DFT results

Q: What does DFT-HSE06 give for monoclinic O9ScV3 (P21/m) (spin polarisation off)?
A: The heat of formation is -2.50 eV/atom.

Q: What does r2SCAN+rVV10 give for orthorhombic S2Sc4Si (Cmcm)?
A: The heat of formation is -1.51 eV/atom.

Task: estimate the DFT-r2SCAN result for orthorhombic Lu24MgO48Sr11 (Imm2).
Answer: heat of formation -3.58 eV/atom

Task: estimate the DFT-PBEsol result for TaNb2B4 (Immm).
Answer: heat of formation -0.83 eV/atom

Q: What does r2SCAN+rVV10 give for monoclinic ditungsten trinitride (Cm)?
A: The heat of formation is -0.62 eV/atom.

Q: What does r2SCAN+rVV10 give for KF (Fm-3m)?
A: The heat of formation is -2.98 eV/atom.
In experiments on it, the formation enthalpy is -568.7 kJ/mol (298 K, thermochemical table).

Q: What does DFT-r2SCAN give for AgZnInSe3 (C2221)?
A: The heat of formation is -0.62 eV/atom.

Task: estimate the optB86b-vdW result for rhombohedral Ga2HgSe2 (R-3m).
Answer: heat of formation -0.42 eV/atom

Task: estimate the DFT-r2SCAN result for hexagonal As2CuK3Rb2 (P63/mmc).
Answer: heat of formation -0.43 eV/atom

Q: What does DFT-r2SCAN give for tetragonal Si3Tc5 (I4/mcm)?
A: The heat of formation is -0.43 eV/atom.

Task: estimate the DFT-r2SCAN result for monoclinic FeSe4Th5 (C2/m).
Answer: heat of formation -1.39 eV/atom

Task: estimate the HSEsol result for rhombohedral Bi15S48Sc16Ta (R3).
Answer: heat of formation -1.25 eV/atom

Task: estimate the DFT-HSE06 result for triclinic N4Sr4Zr (P-1).
Answer: heat of formation -0.94 eV/atom

Task: estimate the HSEsol result for triclinic Al4AsCu8In4Te15 (P1).
Answer: heat of formation -0.41 eV/atom

Q: What does DFT-r2SCAN give for trigonal Cu2EuGe2Li (P-3m1)?
A: The heat of formation is -0.43 eV/atom.

Task: estimate the optB86b-vdW result for monoclinic S3SbSc (C2/m).
Answer: heat of formation -1.14 eV/atom

Task: estimate the r2SCAN+rVV10 result for rhombohedral AuNi2Sn4 (R-3m).
Answer: heat of formation -0.21 eV/atom

Q: What does HSE06+D3 give for MgGeI2Br2 (R-3m)?
A: The heat of formation is -0.88 eV/atom.

Q: What does DFT-HSE06 give for orthorhombic BaCaO6Ti2 (Amm2)?
A: The heat of formation is -3.22 eV/atom.

Q: What does DFT-r2SCAN give for fcc silver (spin polarisation off)?
A: The heat of formation is 0.00 eV/atom.

Task: estimate the r2SCAN+rVV10 result for tetragonal GeZr2 (I4/mcm).
Answer: heat of formation -0.83 eV/atom

Q: What does r2SCAN+U give for triclinic Ca8Co7La8Nb8O48Rh (P1)?
A: The heat of formation is -3.02 eV/atom.

Q: What does DFT-r2SCAN give for BaSrCo2O6 (P-6m2)?
A: The heat of formation is -2.03 eV/atom.

Task: estimate the DFT-r2SCAN result for trigonal GaGdGe (P3m1).
Answer: heat of formation -0.73 eV/atom

Q: What does r2SCANh give for monoclinic Be8Cd8O15S (C2)?
A: The heat of formation is -1.92 eV/atom.

Task: estimate the DFT-r2SCAN result for TaPd6Cd (P4/mmm).
Answer: heat of formation -0.47 eV/atom

Q: What does DFT-r2SCAN give for orthorhombic yttrium(III) selenide (Fddd)?
A: The heat of formation is -2.20 eV/atom.

Task: estimate the DFT-r2SCAN result for orthorhombic Cu5Ga7Sc (Imm2).
Answer: heat of formation -0.23 eV/atom

Task: estimate the DFT-r2SCAN result for orthorhombic cesium tetrabromomercurate (Pnma).
Answer: heat of formation -1.45 eV/atom

Q: What does r2SCAN+rVV10 give for cubic Hg12Mg (Im-3)?
A: The heat of formation is -0.03 eV/atom.

Task: estimate the DFT-r2SCAN result for rhombohedral F8In2Zn3 (R-3m).
Answer: heat of formation -2.32 eV/atom

Task: estimate the r2SCAN+rVV10 result for Sc4Te3Se (Cmmm).
Answer: heat of formation -1.43 eV/atom